formula  space group  system  method  remark  result  lab value
ordered Hf$_{0.75}$Zr$_{0.25}$O$_{2}$  P$\bar{4}$m2  -  revPBE  -  computed band gap 4.4 eV  -
MoTiN$_{2}$  Pmm2  -  DFT (PBE)  doubtful  electronic density of states near the Fermi level (within about 0.2 eV) 0.076 states/eV per atom  -
IrMo  Pm$\bar{3}$m  -  PET-OMAD-S (machine-learned potential)  -  mean atomic volume 15 Å^3/atom  IrMo (Pmma): volume 14.64 Å³/atom (diffraction)
PbSnCl6  R3  -  PBEsol+D3(BJ)  -  E$_{form}$ -1.2 eV atom⁻¹  -
CuI$_{2}$ (copper(II) iodide)  P4/mmm  -  GFN1-xTB (tight binding)  -  elastic constant C$_{44}$ -1.28 GPa  -
Ga$_{2}$GeSiO$_{7}$  Cm  -  SCAN  doubtful  direction-averaged hole mass m$_{h}$ (harmonic mean) 2.200 mₑ  -
Co3Bi2Te2  C2/m  -  DFT (PBE)  -  ρ$_{calc}$ 8.764 g/cm3; average distance from each atom to its closest neighbor 2.518 angstrom; lattice parameter a 11.01 angstrom; cell length b 8.280 angstrom; unit-cell parameter c 8.943 angstrom; lattice angle β of the conventional cell 127.8 degrees  -
orthorhombic zinc silicon nitride  -  -  DFT (PBEsol)  -  m$_{e}$* 0.33 mₑ  -
InScO$_{3}$  R$\bar{3}$  +1% biaxial strain in the (0001) plane, other dimensions held  DFT (PBEsol)  -  low-frequency dielectric constant 14  -
Co$_{3}$BN$_{3}$  P4/mmm  -  DFT (PBEsol)  not the ground state  electronic density of states near the Fermi level (within about 0.2 eV) 0.721 states/eV per atom; spin polarisation of the electronic states near the Fermi level 2.18 %; largest atomic spin magnetic moment 0.677 μ_B  -
CoFe$_{3}$B$_{4}$  Pm  +1% uniaxial strain along [001]  PET-OMat-S (machine-learned potential)  -  mean atomic volume 8 Å^3/atom  -
bcc nickel  -  at 5 GPa  MEAM (force field)  -  mean atomic volume 11 Å^3/atom  Ni (Fm-3m) at ambient pressure: volume 10.94 Å³/atom (diffraction)